Computed values

[rev-vdW-DF2] GaAu5CaGe (No. 44) (remark: doubtful: it includes the strain energy of another functional's geometry): formation energy from the elements = -0.30 eV per atom
[HSE06 hybrid DFT] Zn4FeSc (No. 216), neutral missing Sc atom, pure-element reservoirs, 24-atom supercell (remark: doubtful: it includes the strain energy of another functional's geometry): ΔE_f = 0.69 eV
[r2SCAN meta-GGA] TaTi3C (No. 12): DOS within ~0.4 eV of E_F = 0.880 states/eV per atom
[PET-OMat-S (machine-learned potential)] Hg4STe3 (P-4m2), Zn substituting for Hg (next to 4 Te), 1 in 16: ΔE_sub = -0.60 eV
[HSE06 hybrid DFT] HfNb2TiO8 (Pm), Se substituting for O (site 1 of 8), 1 in 16: ΔE_sub = 2.66 eV
[DFT (PBEsol)] SnTi3 (No. 221), Lu replacing Ti, 1/24 substitution: DOS within ~0.4 eV of E_F = 1.427 states/eV per atom
[MVS] PdMo2V3 (No. 123): DOS within ~0.4 eV of E_F = 0.964 states/eV per atom
[DFT (PBEsol)] Y8C3NS4 (No. 166): DOS within ~0.4 eV of E_F = 0.145 states/eV per atom
[r2SCAN meta-GGA] Sr3InO (P63/mmc), (10-10) surface, 12.6 Å film: surface energy per unit area = 0.64 J m-2
[DFT (PBEsol)] HfGeO4 (No. 113): bulk modulus B = 219 GPa [observed: HfGeO4 (I41/a): bulk modulus = 242 GPa (high-pressure angle-dispersive powder X-ray diffraction)]
[SevenNet-0 (machine-learned potential)] TaAgSrS4 (No. 11) (remark: doubtful: it relaxed to a cell whose proportions differ from the given one's by over 8%): formation energy from the elements = -1.07 eV per atom
[r2SCAN meta-GGA] Sc2O, (101) slab, thickness ≈ 12 Å, Lu substituted for the outermost Sc: DOS within ~0.2 eV of E_F = 0.823 states/eV per atom
[r2SCAN+rVV10] Mn2FeSn3 (Cmmm), Zn substituting for Sn (site 1 of 2), 1 in 18: DOS within ~0.4 eV of E_F = 0.530 states/eV per atom, spin polarization near E_F = -14.28 %, total spin magnetic moment of the cell = 51.6 Bohr magnetons, largest local magnetic moment (spin contribution) = 3.512 Bohr magnetons
[DFT (PBEsol)] FeRbO6I (No. 149), neutral I self-interstitial, simulation box of 27 atoms: total spin magnetic moment of the cell = 5.085 Bohr magnetons, largest local magnetic moment (spin contribution) = 1.519 Bohr magnetons
[HSE06 hybrid DFT] Cu2PuSi2(100) surface (No. 139), d_slab = 5.9 Å (remark: not the ground state): DOS within ~0.2 eV of E_F = 0.268 states/eV per atom, spin polarization near E_F = -0.52 %, largest local magnetic moment (spin contribution) = 5.047 Bohr magnetons
[DFT (PBEsol)] Na2KP(100) surface (No. 59), d_slab = 4.9 Å: surface energy per unit area = 0.36 J m-2